Simulation summary

| Compound | Symmetry | System | Theory | Remark | Result | experimental value |
|---|---|---|---|---|---|---|
| Mg$_5$VO$_6$(010) slab | C2/m | 9.0 Å film | PBEsol | doubtful | surface energy 1.94 J/m² | - |
| ZrAg$_4$ | - | (110) slab, about 14 Å thick ({210} on the underlying cubic axes), with Zn for the outermost Ag | HSE06 | - | work function 4.44 eV | - |
| NbIr$_3$ | Pm$\bar{3}$m | Na$_\text{Ir}$ defect, 1 in 24 | r²SCAN | - | lattice constant a 3.908 Å; mean distance from the doped site to its 12 nearest neighbours 2.802 Å; change in volume per atom 0.633 % | - |
| silicon carbide | P4$_2$/mnm | - | PBEsol | - | volume 10.8 Å³ per atom | SiC (R3m): volume = 10.33 Å³/atom (diffraction) |